DFT results

compound & symmetry & case & measured & theory & remark & result \\
\hline
cristobalite-type BPO4 & I-4 & +1.5% biaxial strain in the (001) plane & unstrained BPO4 (I-4): volume = 10.38 Å³/atom (diffraction) & PET-OMat-S (machine-learned potential) & - & volume 11.2 Å³/atom \\
hexagonal WC & #187 & - & resistivity = 19.2 μΩ cm (WC type), resistivity = 20 μΩ cm (298 K) & DFT-r2SCAN & - & resistivity from phonons at 300 K (in the basal plane) 12.96 μΩ cm; resistivity from phonons at 300 K (along c) 12.60 μΩ cm; electron-phonon coupling constant λ 0.159; electrons' mean free path at 300 K 25.14 nm \\
antifluorite Rb2S & - & +2.25% axial strain in the [001] direction & unstrained Rb2S (Fm-3m): volume = 37.31 Å³/atom (diffraction) & DFT-PBEsol & - & volume 37.6 Å³/atom \\
zircon-type HfSiO4 & - & 6 GPa & - & WC & - & calculated smallest direct gap 5.741 eV \\
KTaO3 & #221 & - & bulk modulus = 230 GPa & DFT-PBEsol & - & bulk modulus 204 GPa \\
Ti2NbCN2 & I4/mmm & - & - & DFT-PBEsol & - & formation energy -1.45 eV/atom \\
Ga2AlPSb2 & #119 & - & - & WC & - & hole mass (harmonic mean over directions) 0.107 m_e \\
AlGaP2 & #115 & - & - & DFT-PBEsol & - & mean lattice thermal conductivity at 300 K 44.80 W/(m K); lattice thermal conductivity across the c axis at 300 K 48.26 W/(m K); mean lattice thermal conductivity at 300 K with a single isotope of each element 45.87 W/(m K) \\
In2GaN3 & #164 & - & - & DFT-r2SCAN & - & volume 11.6 Å³/atom \\
2H-SiC & #186 & - & volume = 10.34 Å³/atom (diffraction) & EDIP (force field) & - & volume 10.4 Å³/atom \\
Ta2WCN2 & P3m1 & - & - & DFT-PBEsol & doubtful & resistivity at 300 K 31.7 μΩ cm \\
wurtzite BP & #186 & - & - & revPBE+D3(BJ) & - & hole mass (harmonic mean over directions) 0.358 m_e \\